| compound | space group | case | functional | remark | result | experiment |
|---|---|---|---|---|---|---|
| Au2Y | I4/mmm, no. 139 | - | MS2 | - | lattice constant a 3.690 Å; lattice constant c 8.979 Å | a = 3.691, c = 8.959 Å (MoSi2 type) |
| CaCuO7P2 | P21/c, no. 14 | - | PBE | - | electronic permittivity 3.55 | - |
| Th3P4-type La3Te4 | - | - | optB88-vdW | - | lattice constant a 9.694 Å | a = 9.619 Å (diffraction) |
| Pb3Zr5 | P63/mcm, no. 193 | - | r²SCAN0 | - | energy of formation -0.49 eV per atom | formation enthalpy = -0.5244 eV/atom (high-temperature direct synthesis calorimetry) |
| alpha-VIr | Cmmm | - | MS2 | in its own antiferromagnetic order | net moment 0.00 μB per atom | - |
| sylvanite AgAuTe4 | - | - | PBE0 | - | volume 29.7 Å³ per atom | volume = 27.81 Å³/atom (diffraction) |
| AlB2-type TiB2 | P6/mmm | - | PBE+D3 | - | volume 8.3 Å³ per atom | volume = 8.59 Å³/atom (diffraction) |
| pyrite FeS2 | Pa-3 | on the r2SCAN structure | B3LYP | - | calculated least direct gap 2.64 eV | - |